GeSi13 [Cm]
functional: MACE-MPA-0 (machine-learned potential)
remark: without LO-TO splitting
highest zone-center phonon frequency: 418 cm-1

Ni2SSe [P-6m2]
functional: PBEsol
remark: without LO-TO splitting
highest zone-center phonon frequency: 242 cm-1

cubic lanthanum hexaboride [Pm-3m, no. 221], pressurized to 8 GPa
functional: r2SCAN
remark: without LO-TO splitting
highest zone-center phonon frequency: 1342 cm-1
experimental value: LaB6 (Pm-3m) at ambient pressure: highest zone-centre phonon 1258 cm⁻¹ (A1g, highest Raman-active mode, Raman scattering)

rhombohedral bismuth(III) selenide, biaxially strained by +3% in the (0001) plane, cell otherwise fixed
functional: LDA
remark: without LO-TO splitting
highest zone-center phonon frequency: 168 cm-1
experimental value: unstrained Bi2Se3 (rhombohedral, R-3m): highest zone-centre phonon 174 cm⁻¹ (Raman spectroscopy)

Pt2Si3 [P63/mmc], +0.8% biaxial strain in the (0001) plane
functional: PET-MAD-S 1.6 (machine-learned potential)
remark: without LO-TO splitting
highest zone-center phonon frequency: 331 cm-1

Os [P63/mmc]
functional: r2SCAN
remark: without LO-TO splitting
highest zone-center phonon frequency: 219 cm-1

rhombohedral ordered ZnGa0.5Al1.5O4 [R-3m, no. 166]
functional: MACE-MPA-0 (machine-learned potential)
remark: without LO-TO splitting
highest zone-center phonon frequency: 699 cm-1

NaSbSSe [R3m]
functional: PBE
remark: without LO-TO splitting
highest zone-center phonon frequency: 225 cm-1

trigonal Pb3Zn3S5Te [P3m1, no. 156]
functional: PET-OMAD-S (machine-learned potential)
remark: without LO-TO splitting
highest zone-center phonon frequency: 313 cm-1

dhcp Al [P63/mmc]
functional: PBEsol
remark: without LO-TO splitting
highest zone-center phonon frequency: 321 cm-1

K6CSe [P-6m2]
functional: PET-MAD-S 1.6 (machine-learned potential)
remark: without LO-TO splitting
highest zone-center phonon frequency: 211 cm-1

fluorite-type CoSi2 [Fm-3m], +2% biaxial strain in the (001) plane, other dimensions held
functional: PET-OMat-S (machine-learned potential)
remark: without LO-TO splitting
highest zone-center phonon frequency: 314 cm-1

orthorhombic dicalcium silicide
functional: WC
remark: without LO-TO splitting
highest zone-center phonon frequency: 264 cm-1

CdZnSeTe [R3m], -1.2% biaxial strain in the (10-10) plane
functional: PET-OMat-S (machine-learned potential)
remark: without LO-TO splitting
highest zone-center phonon frequency: 200 cm-1

orthorhombic ordered Ge0.25Si0.75O2 [Immm, no. 71], pressurized to 6 GPa
functional: rigid-ion Morse (force field)
remark: without LO-TO splitting
highest zone-center phonon frequency: 1061 cm-1

tetragonal SrPbZr2O6 [I-42m, no. 121], (001)-plane biaxial strain: -1.5%
functional: MACE-MPA-0 (machine-learned potential)
remark: without LO-TO splitting
highest zone-center phonon frequency: 772 cm-1

monoclinic silicon [C2/m, no. 12], (001)-plane biaxial strain: +0.8%
functional: GFN1-xTB (tight binding)
remark: without LO-TO splitting
highest zone-center phonon frequency: 461 cm-1
experimental value: unstrained Si (diamond cubic, Fd-3m): highest zone-centre phonon 520 cm⁻¹ (single crystal, micro-Raman)

wurtzite InSb [P63mc], +2% biaxial strain in the (0001) plane, other dimensions held
functional: PBEsol
remark: without LO-TO splitting
highest zone-center phonon frequency: 165 cm-1
experimental value: unstrained InSb (zinc blende, F-43m): highest zone-centre phonon 180 cm⁻¹ (Raman spectroscopy)

orthorhombic ordered PbHf0.5Ti0.5S3 [Amm2, no. 38]
functional: PET-OMat-S (machine-learned potential)
remark: without LO-TO splitting
highest zone-center phonon frequency: 389 cm-1

tetragonal ordered In1.5Ga0.5AsBi [P-4m2, no. 115], cell parameters taken from In3GaAs2Sb2
functional: PBE
remark: without LO-TO splitting
highest zone-center phonon frequency: 203 cm-1

orthorhombic zirconium germanate [Cmmm, no. 65], pressurized to 6 GPa
functional: PBEsol
remark: without LO-TO splitting
highest zone-center phonon frequency: 814 cm-1
experimental value: ZrGeO4 (I41/a) at ambient pressure: highest zone-centre phonon 802 cm⁻¹ (powder, Raman spectroscopy)

B2 TiFe
functional: PBEsol
remark: without LO-TO splitting
highest zone-center phonon frequency: 251 cm-1

trigonal ScInGa2O6 [P-3m1, no. 164]
functional: SevenNet-l3i5+D3(BJ) (machine-learned potential)
remark: without LO-TO splitting
highest zone-center phonon frequency: 644 cm-1

tetragonal Au2ZnSnS4 [I-4, no. 82]
functional: SevenNet-0 (machine-learned potential)
remark: without LO-TO splitting
highest zone-center phonon frequency: 238 cm-1